GGA-PBEsol run on ordered Sn0.75Ge0.25 (#122) finished: formation energy = 0.0 eV per atom
r²SCAN run on Mg4Zn3O7 (#166), at 2 GPa finished: relative volume variation = -1.083 %
DFT-LDA run on Ni8Al (#139) finished: net magnetic moment μ = 0.3 Bohr magnetons per atom
SevenNet-0 (machine-learned potential) run on Ti8Pt (#139) (remark: doubtful: it relaxed to a cell whose proportions differ from the given one's by over 8%) finished: formation energy = -0.3 eV per atom
rVV10 run on C14H14N4O4 (#2), at 4 GPa finished: calculated band gap = 0.9 eV
OFR2 run on Sr2TaZrO6 (#148) finished: mean atomic volume = 13 Å3/atom
HSE run on Ti10TaNb (C2/m), +3.6% biaxial strain in the (001) plane finished: N(E) within ~0.4 eV of EF = 1.101 states/eV per atom, total energy per atom referenced to zero strain = 14.65 meV/atom, average in-plane stress (tensile positive) = 3.857 GPa
SCAN+rVV10 run on Au4Zn2Al (#139), (001) in-plane biaxial strain of +2.4% finished: N(E) within ~0.2 eV of EF = 0.296 states/eV per atom
GGA-PBEsol run on CaFe2Si2 (I4/mmm), -1% uniaxial strain along [001] finished: calculated band gap = 0.0 eV
SevenNet-l3i5 (machine-learned potential) run on In7Te10 (#155), at 6 GPa finished: mean atomic volume = 31 Å3/atom; vs lab value: In7Te10 (R32) at ambient pressure: volume 35.52 Å³/atom (diffraction)
GGA-PBEsol run on CsKI2O6 (Pm), -0.75% biaxial strain in the (001) plane finished: directional harmonic mean hole mass ⟨1/mh*⟩⁻¹ = 0.573 m0, total energy per atom referenced to zero strain = 0.610 meV/atom, average in-plane stress (tensile positive) = -0.497 GPa
r2SCAN+D3(BJ) run on carbon disulfide (#136) finished: elastic stiffness c33 = 8.52 GPa, elastic stiffness c44 = 3.49 GPa
HSE run on Mg3Sn3Se2Te4 (#12) finished: mean atomic volume = 28 Å3/atom
PET-OMat-S (machine-learned potential) run on PtCu2Al3 (#164) finished: bulk modulus B = 137 GPa
r2SCAN-L run on FeB-type manganese monoboride, (010) in-plane biaxial strain of -0.75% finished: N(E) within ~0.2 eV of EF = 0.381 states/eV per atom, spin polarization near EF = 26.56 %, maximum atom-resolved spin moment = 2.089 μ_B
PET-OMat-S (machine-learned potential) run on Mg4In3Cd (#123) (remark: doubtful: it relaxed to a cell whose proportions differ from the given one's by over 8%) finished: mean atomic volume = 23 Å3/atom
r²SCAN run on BeCd5Te6 (P3m1) finished: conduction-band effective mass = 0.11 m0
PET-OMat-S (machine-learned potential) run on SnSi7 (R-3m) finished: mean atomic volume = 22 Å3/atom
r²SCAN run on BeHg3Se2Te2 (#35) finished: directional harmonic mean hole mass ⟨1/mh*⟩⁻¹ = 0.688 m0
r²SCAN run on Y3Ru2Al (#123) (remark: without LO-TO splitting) finished: highest-frequency Γ mode without LO–TO splitting = 243 1/cm
PET-OMAD-S (machine-learned potential) run on B5Al3N4As4 (#160) (remark: without LO-TO splitting) finished: highest-frequency Γ mode without LO–TO splitting = 1137 1/cm
GGA-PBEsol run on FeCo4Pt (P6/mmm) finished: N(E) within ~0.2 eV of EF = 0.800 states/eV per atom, spin polarization near EF = -66.01 %, shear modulus (VRH average) = 90.14 GPa, E_VRH = 239.6 GPa, elastic stiffness c11 = 413.5 GPa, elastic stiffness c12 = 168.9 GPa
r²SCAN run on SrLi2Cu (#63) (remark: doubtful) finished: N(E) within ~0.2 eV of EF = 0.427 states/eV per atom
GGA-PBEsol run on MgSn2As2 (#166) finished: bulk modulus B = 54 GPa